First-principles data

Formula  Space group  System  expt.  Theory  Remark  Result
Fe2CoPt2Ru3  Pmm2  -  -  PW91  -  density of states within about 0.2 eV of the Fermi level 1.159 states/eV per atom; spin polarisation near the Fermi level 4.41 %; largest spin moment on one atom 2.677 μB
CuGaI4  I-4  +0.75% biaxial strain in the (001) plane  unstrained CuGaI4 (I-4): volume 35.91 Å³/atom (diffraction)  DFT (PBEsol)  -  volume 36 Å³/atom
LaFeGe  P-62m  on the lattice of ScFeGe  -  r2SCAN meta-GGA  -  density of states within about 0.2 eV of the Fermi level 0.898 states/eV per atom; spin polarisation near the Fermi level -33.13 %; largest spin moment on one atom 2.569 μB
titanium(IV) oxide-B  -  -2% biaxial strain in the (001) plane  TiO2 (C2/m): a = 12.197, b = 3.754, c = 6.535 Å (on the paper's own axes); unstrained TiO2 (TiO2(B), monoclinic, C2/m): density 3.73 g/cm³  DFT (PBEsol)  -  lattice constant a 11.93 Å; lattice constant b 3.659 Å; lattice constant c 6.638 Å; density 3.819 g/cm³; mean distance to the nearest neighbour 1.836 Å; shortest distance from Ti to its first shell of neighbours 1.767 Å
Li2PdO2  Immm  +3% biaxial strain in the (100) plane, other dimensions held  -  DFT (PBE)  -  energy relative to the unstrained cell 9.935 meV/atom; mean in-plane stress, positive in tension 5.091 GPa
W2Mo2S5Se3  P3m1  +2.4% biaxial strain in the (0001) plane  -  rVV10  without LO-TO splitting  top optical phonon 407 cm-1
Y2PtPdBi2  R3m  -  -  r2SCAN meta-GGA  -  calculated band gap 0.0 eV
NbAlN2  P-3m1  -  -  DFT (PBEsol)  -  calculated band gap 0.0 eV